First-principles data

r2SCAN meta-GGA gives Gd2TaO5 in P6_3/mmc, No. 194 a volume of 15.4 Å³/atom.

r2SCAN meta-GGA predicts that ordered K0.75Li0.25Ge in Pnma, No. 62 has a volume of 29.2 Å³/atom.

r2SCAN+rVV10 gives ZnSc2S4 in Fd-3m, No. 227 a volume of 20.4 Å³/atom.

r2SCAN meta-GGA gives ZrNb3Fe8 in P-3m1 a volume of 14.0 Å³/atom.

r2SCAN+U gives RuV2O5 in P-1, No. 2 a volume of 10.4 Å³/atom.

r2SCAN meta-GGA gives CuGe2N3 in Cmc2_1, No. 36 a volume of 12.2 Å³/atom.

r2SCAN meta-GGA predicts that ordered inverse spinel Mg2TiO4 (spin-restricted) has a volume of 10.7 Å³/atom.

HSE06 hybrid DFT predicts that monoclinic WO2 has a volume of 11.0 Å³/atom. Experiment gives it a volume of 11.09 Å³/atom (diffraction).

r2SCAN meta-GGA gives B1 ZrC a volume of 13.1 Å³/atom. As measured, ZrC (Fm-3m) has a volume of 12.98 Å³/atom (298 K, diffraction).

DFT (PBEsol) predicts that Ni2VGe in P6_3/mmc, No. 194 has a volume of 12.2 Å³/atom.

r2SCAN+rVV10 gives Ga(HF2)F2 in P2_1/c, No. 14 a volume of 11.0 Å³/atom.

r2SCAN meta-GGA predicts that Fe2Ga2Te5 in R-3m, No. 166 has a volume of 28.4 Å³/atom.

r2SCAN+rVV10 gives Pt4CuSb3 in Pbam, No. 55 a volume of 18.3 Å³/atom.

r2SCAN+U predicts that Au5VO4 in P-1, No. 2 has a volume of 16.7 Å³/atom.

r2SCAN+U predicts that La2TbTiO6 in P21/m has a volume of 14.2 Å³/atom.

r2SCAN meta-GGA predicts that OsV2O6 in P-42_1m, No. 113 (spin-restricted) has a volume of 10.0 Å³/atom.